{"formula": "MnCoSeTe", "sg": "P3m1", "case": "+0.5% uniaxial strain along [0001]", "xc": "GGA-PBEsol", "lattice parameter along the a axis [angstrom]": 3.735, "lattice constant c [angstrom]": 5.602, "ρ [g/cc]": 7.861, "mean distance to the closest neighbouring atom [angstrom]": 2.515, "shortest Co–X distance (X in the first shell) [angstrom]": 2.464, "maximum distance from Co to its first-shell neighbors [angstrom]": 2.616}
{"formula": "NaCl-type strontium selenide", "xc": "GGA-PBE", "lattice parameter along the a axis [angstrom]": 6.301, "ρ [g/cc]": 4.423, "mean distance to the closest neighbouring atom [angstrom]": 3.151, "experimental value": "a = 6.243 Å (NaCl type, 298 K), density 4.54 g/cm³"}
{"formula": "orthorhombic SnTiSe4", "sg": "#74", "case": "-0.75% (001) biaxial strain", "xc": "GGA-PBEsol", "lattice parameter along the a axis [angstrom]": 6.961, "lattice constant b [angstrom]": 7.623, "lattice constant c [angstrom]": 10.80, "ρ [g/cc]": 5.593, "mean distance to the closest neighbouring atom [angstrom]": 2.581, "shortest Sn–X distance (X in the first shell) [angstrom]": 2.697}
{"formula": "orthorhombic CoRhFe2", "sg": "#63", "case": "-1.5% (001) biaxial strain", "xc": "GGA-PBE", "lattice parameter along the a axis [angstrom]": 5.775, "lattice constant b [angstrom]": 8.186, "lattice constant c [angstrom]": 4.177, "ρ [g/cc]": 9.200, "mean distance to the closest neighbouring atom [angstrom]": 2.482, "shortest Rh–X distance (X in the first shell) [angstrom]": 2.490}
{"formula": "AgHg", "sg": "P213", "xc": "GGA-PBE", "lattice parameter along the a axis [angstrom]": 5.525, "ρ [g/cc]": 12.15, "mean distance to the closest neighbouring atom [angstrom]": 2.894}
{"formula": "ThCr2Si2-type Co2LaP2", "sg": "#139", "case": "+1% (110) biaxial strain", "xc": "GGA-PBEsol", "lattice parameter along the a axis [angstrom]": 3.679, "lattice constant c [angstrom]": 11.49, "ρ [g/cc]": 6.808, "mean distance to the closest neighbouring atom [angstrom]": 2.369, "shortest P–X distance (X in the first shell) [angstrom]": 2.191, "maximum distance from P to its first-shell neighbors [angstrom]": 2.191, "experimental value": "unstrained Co2LaP2 (I4/mmm): a = 3.815, c = 11.04 Å"}
{"formula": "trigonal Sn2CuAu", "sg": "#164", "xc": "GGA-PBEsol", "lattice parameter along the a axis [angstrom]": 4.226, "lattice constant c [angstrom]": 15.84, "ρ [g/cc]": 10.13, "mean distance to the closest neighbouring atom [angstrom]": 2.660}
{"formula": "NaV2O5", "sg": "Pmn21", "xc": "PBE+U", "lattice parameter along the a axis [angstrom]": 3.646, "lattice constant b [angstrom]": 5.129, "lattice constant c [angstrom]": 11.49, "experimental value": "a = 3.612, b = 4.791, c = 11.329 Å (diffraction, on the paper's own axes)"}
{"formula": "tetragonal TiScLa2O6", "sg": "#123", "case": "at 3 GPa", "xc": "GGA-PBE", "lattice parameter along the a axis [angstrom]": 5.645, "lattice constant c [angstrom]": 3.998, "ρ [g/cc]": 6.081, "mean distance to the closest neighbouring atom [angstrom]": 2.139, "shortest O–X distance (X in the first shell) [angstrom]": 1.949, "maximum distance from O to its first-shell neighbors [angstrom]": 2.043}
{"formula": "α-gallium oxide", "xc": "GGA-PBEsol", "lattice parameter along the a axis [angstrom]": 5.005, "lattice constant c [angstrom]": 13.45, "ρ [g/cc]": 6.400, "mean distance to the closest neighbouring atom [angstrom]": 1.932, "shortest O–X distance (X in the first shell) [angstrom]": 1.932, "maximum distance from O to its first-shell neighbors [angstrom]": 2.078, "experimental value": "a = 4.982, c = 13.439 Å (corundum), density 6.44 g/cm³ (α, X-ray density)"}
{"formula": "monoclinic ordered MoSe0.25Te1.75", "sg": "#6", "case": "+1% strain applied along the [100] axis", "xc": "PBE+D3(BJ)", "lattice parameter along the a axis [angstrom]": 6.376, "lattice constant b [angstrom]": 3.412, "lattice constant c [angstrom]": 13.13, "ρ [g/cc]": 7.932, "mean distance to the closest neighbouring atom [angstrom]": 2.677, "shortest Se–X distance (X in the first shell) [angstrom]": 2.516}
{"formula": "orthorhombic ordered In0.5Al0.5As0.25Sb0.75", "sg": "#44", "case": "at 1 GPa", "xc": "r²SCAN", "lattice parameter along the a axis [angstrom]": 5.696, "lattice constant b [angstrom]": 5.795, "lattice constant c [angstrom]": 11.90, "ρ [g/cc]": 6.121, "mean distance to the closest neighbouring atom [angstrom]": 2.740, "shortest Sb–X distance (X in the first shell) [angstrom]": 2.753}